Calculated properties

Compound; Symmetry; System; Theory; Remark; Calculated bandgap energy [eV]; experiment
Na6ZnAl2; C2/m; -; r²SCAN; -; 0.0; -
TaTiRu2Rh2Co2; Pmmm; (1+1) SL; rSCAN; -; 0.0; -
YBiO2Cl2; P4mm; (1+1) SL; HSE06@PBE; -; 4.0; -
gallium telluride (GaTe); -; freestanding sheet, 180°-twisted bilayer, Te-on-Ga stacking; PBE0@PBE; -; 2.0; -
ordered CdTe0.25S0.25Se0.5; P3m1; (1+1) SL; HSE06; -; 0.6; -
ordered Zr0.5Ti0.5N; P4/mmm; (1+1) SL; GGA-PBE; -; 0.0; -
SrZn2N2; P-3m1; -; HSE06@PBE; -; 1.6; band gap 1.6 eV (powder)
GaB2N3; P3m1; -; LDA; -; 2.7; -
CuAuAgIn; P4/mmm; (2+2) SL; GGA-PBE; -; 0.0; -
ordered Mo0.5W0.5S1.5Se0.5; P3m1; (1+1) SL; GFN1-xTB (tight binding); doubtful: it relaxed to a cell whose proportions differ from the given one's by over 8%; 0.7; -
indium monosulfide (InS); -; freestanding sheet; rVV10; -; 1.6; -
BaSrCuO2Br; R3m; (1+1) SL; B3LYP; -; 4.5; -